Calculated properties

formula; symmetry; system; functional; remark; result; observed
Sr-Mg compound SrMg4; Fmmm, #69; -; r²SCAN; -; "unit-cell edge length a 6.588 Å; b 6.595 Å; c-axis length 13.75 Å; mass per unit volume 2.056 g/cc; ⟨dNN⟩ 3.120 Å; average distance from Mg to its 4 nearest neighbors 3.034 Å"; -
HgMg2S2Se; R3m, #160; -; PET-OMAD-S (machine-learned potential); -; mean atomic volume 24.5 Å^3/atom; -
2H-SiC; P63mc; -4.5% uniaxial strain along [0001]; vdW-DF2; -; mean atomic volume 10.7 Å^3/atom; unstrained SiC (P63mc): volume = 10.34 Å³/atom (diffraction)
K3BO3; P63/m; -; r²SCAN; -; mean atomic volume 23.5 Å^3/atom; -
SnGeSi4; Imm2; -; GGA-PBEsol; doubtful: the gap is so narrow that the bands may be inverted; directionally averaged hole effective mass (harmonic mean) 0.153 m_e; -
Mg-Au-Ag compound Mg2AuAg; Fm-3m, #225; -; GGA-PBEsol; -; "density of states within about 0.2 eV of the Fermi energy 0.273 states/eV per atom; average Fermi velocity 12.58 10⁵ m/s; polarization-averaged intraband plasma energy 8.238 eV; directionally averaged resistivity–mean free path product 9.477 10⁻¹⁶ Ω m²"; -
magnesium molybdenum selenide MgMoSe4; C2/c, #15; -3% biaxial strain in the (010) plane; HSE03; -; calculated Eg 0.00 eV; -
ordered VS1.5Te0.5; P3m1, #156; -; HSE; -; "density of states within about 0.2 eV of the Fermi energy 0.181 states/eV per atom; spin polarisation in the vicinity of the Fermi level 54.55 %; max. atomic spin moment ms 1.635 μB"; -
Pt2CuAl2; P3m1; -; optB88-vdW; -; mean atomic volume 16.2 Å^3/atom; -
Ba4Ge2SeS7; P1, #1; -; GGA-PBEsol; doubtful; electron effective mass 0.50 m_e; -
MgLa2SiO6; R-3, #148; -; HSE; -; calculated Eg 5.44 eV; -
strontium platinum oxide Sr2PtO4; Cmmm, #65; -; GGA-PBEsol; without LO-TO splitting; highest Γ-point phonon frequency 525 1/cm; -